crystal & space group & case & experiment & functional & remark & computed bandgap [eV] \\
\hline
rhombohedral carbon dioxide & R$\bar{3}$c, rhombohedral & pressure: 2 GPa & - & DSH & - & 12.0 \\
cubic Zr$_3$TiO$_8$ & P$\bar{4}$3m, cubic & pressure: 7.5 GPa & - & DFT-LDA & - & 3.5 \\
trigonal Na$_2$SrSe$_2$ & P$\bar{3}$m1, trigonal & biaxial ε$_∥$ = +2%, (11$\bar{2}$0) plane & - & WC & - & 2.1 \\
monoclinic CrMn$_2$I$_6$ & C2/m, monoclinic & - & - & DFT-LDA & - & 0.0 \\
LaNiO3 & R-3c & +2.4% uniaxial strain along [1-100] & unstrained LaNiO3 (R-3c): band gap 0 eV (a metal, no gap) & TM & - & 0.0 \\
HfVMo2N4 & P3m1 & - & - & DFT-LDA & - & 0.0 \\
orthorhombic SrSe$_2$ & Pnma, orthorhombic & - & - & HSE06 hybrid DFT & doubtful: the k-mesh, or the interpolation on it, may be too coarse & 0.6 \\
orthorhombic Ca$_2$Ir$_2$Al & Immm, orthorhombic & [001] axis strained uniaxially by +1.5% & - & vdW-DF-C09 & - & 0.0 \\